formula & symmetry & functional & remark & result & measured \\
\hline
copper diphosphide & P2$_1$/c & r²SCAN+D3 & - & average volume per atom 16 A^3/atom & volume = 16.14 Å³/atom (diffraction) \\
iron pyroborate & P$\bar{1}$ & r²SCAN+D3 & D3 may have made this false & average volume per atom 10 A^3/atom & - \\
stephanite (Ag$_5$SbS$_4$) & - & PBE+D3 & - & cell length a 7.761 Å; unit-cell edge length b 12.302 Å; cell parameter along the c axis 8.388 Å & a = 7.873, b = 12.467, c = 8.583 Å (diffraction, on the paper's own axes) \\
La$_5$Ge$_3$ & P6$_3$/mcm & vdW-DF2 & - & net magnetic moment μ 0.0 μ_B/atom & - \\
rock-salt NaBr & Fm-3m & revPBE+D3 & - & transverse optical phonon frequency at the Γ point 151 cm-1 & zone-centre TO phonon = 134 cm⁻¹ (infrared reflectivity oscillator fit) \\
hexaindium heptasulfide & P2$_1$/m & HSE & - & average volume per atom 23 A^3/atom & volume = 22.86 Å³/atom (diffraction) \\
titanium aluminum carbide 312 MAX phase & - & RPBE & - & G$_{iso}$ 123 GPa; isotropic Young's modulus 290 GPa; isotropic Poisson's ratio 0.179; second-order elastic constant C$_{11}$ 341 GPa; second-order elastic constant C$_{12}$ 72.0 GPa; second-order elastic constant C$_{13}$ 63.1 GPa & shear modulus = 124 GPa (295 K, pulse-echo ultrasound), Young's modulus = 297 GPa, Poisson's ratio = 0.2 \\
Ca$_{10}$Ge$_{16}$B$_6$O$_{51}$ & Pba2 & rVV10 & - & average volume per atom 12 A^3/atom & - \\